First-principles data

| formula | symmetry | case | theory | remark | result | measured |
|---|---|---|---|---|---|---|
| AlAs | I-4m2 | neutral Al vacancy, under -1% of biaxial strain in the (001) plane, 32-atom cell | DFT (PBEsol) | - | mean outward shift of the defect site's first shell of neighbours -0.253 Å; largest shift of a host atom 0.287 Å | - |
| fcc aluminium(110) | - | 5.6 Å film | DFT (PBE) | doubtful: it includes the strain energy of another functional's geometry | surface energy 0.93 J/m² | Al (Fm-3m): mean surface energy 0.98 J/m² (solid-vapor surface) |
| marcasite-type iron diselenide | Pnnm | - | MACE-MPA-0 (machine-learned potential) | - | volume 16.3 Å³ per atom | volume 16.58 Å³/atom (diffraction) |
| ZnI2O6 | P3 | - | PBEsol+D3 | doubtful | hole mass (harmonic mean over directions) 1.889 m_e | - |
| Co6TaTi | P4/mmm | - | DFT (PBE) | - | volume 11.8 Å³ per atom | - |
| Zr6CN5(100) | C2/m | 4.8 Å film | DFT-LDA | - | surface energy 3.08 J/m² | - |
| NbTaN | P31m | - | PET-MAD-S 1.6 (machine-learned potential) | - | formation energy -1.05 eV per atom | - |
| ZrHfS4 | C2/m | nanosheet, 3 layers | DFT-LDA | - | calculated smallest direct gap 0.862 eV | - |
| MnMgGe(001) | P4/nmm | 12.9 Å film | DFT (PBEsol) | doubtful | spin polarisation near the Fermi level -34.93 % | - |
| face-centered tetragonal indium metal | - | substitutional Pb, 1 in 27 | r2SCAN meta-GGA | - | substitution energy 0.03 eV | - |
| ZnCd2Te3(100) | Imm2 | 8.9 Å film | r2SCAN meta-GGA | - | ionization potential 5.52 eV | - |
| trigermanium tetranitride | I-43d | neutral Ge vacancy defect, 28-atom cell | revPBE+D3(BJ) | - | net spin moment of the cell 4 μB; largest spin moment on one atom 0.514 μB | - |
| AlGa2AsSb2(11-20) | P3m1 | 6.4 Å film | r2SCAN meta-GGA | - | electron affinity 4.70 eV | - |
| diamond cubic Si | Fd-3m | (001) surface, 6.8 Å film, hydrogen-capped | r2SCAN meta-GGA | - | electron affinity 3.54 eV | - |
| GaInCu2O4 | P-3m1 | - | SevenNet-0 (machine-learned potential) | - | elastic constant C44 13.66 GPa | - |
| Al3Cu2Ni | P2/m | neutral Al vacancy defect (next to 6 Cu and 2 Ni), 24-atom cell | r2SCAN meta-GGA | - | density of states within about 0.4 eV of the Fermi level 0.244 states/eV per atom | - |
| AgCoSi4(11-20) | R-3m | 3.8 Å film | DFT (PBE) | - | density of states within about 0.2 eV of the Fermi level 0.599 states/eV per atom | - |
| Bi4SeS5 | P21/m | - | DFT (PBEsol) | - | bulk modulus 38 GPa | - |
| InGaPAs | R3m | (11-20) surface, 8.1 Å film | PW91 | - | surface energy 0.48 J/m² | - |
| SrMgSeTe | R3m | (11-20) surface, 8.7 Å film | HSE06 hybrid DFT | - | electron affinity 2.51 eV | - |
| SnSi3Ge4 | P-43m | neutral Si-on-Ge antisite, 32-atom cell | GFN1-xTB (tight binding) | - | calculated gap between filled and empty levels 0.074 eV | - |
| HfNbCN | P4/mmm | - | PET-OMat-S (machine-learned potential) | - | formation energy -1.14 eV per atom | - |
| RhCo | C2/m | (100) surface, 16.6 Å film | DFT (PBEsol) | - | work function 5.17 eV | - |
| AlInSb2(11-20) | P3m1 | 4.5 Å film | DFT (PBE) | - | electron affinity 3.70 eV | - |